Calculated properties

| Crystal | Symmetry | Case | expt. | Theory | Atomic volume [Å³/atom] |
|---|---|---|---|---|---|
| Zn6B2C3O3 | Pmm2 | at 9 GPa | - | DFT (PBE) | 10.5 |
| delta-TiH2 | Fm-3m | - | volume 7.42 Å³/atom (diffraction) | DFT (PBE) | 7.2 |
| BaTiO3 | Amm2 | -0.8% biaxial strain in the (001) plane | unstrained BaTiO3 (Amm2): volume 12.87 Å³/atom (diffraction) | DFT (PBE) | 13.3 |
| TaTiRu2 | P4/mmm | - | - | MACE-MPA-0 (machine-learned potential) | 15.1 |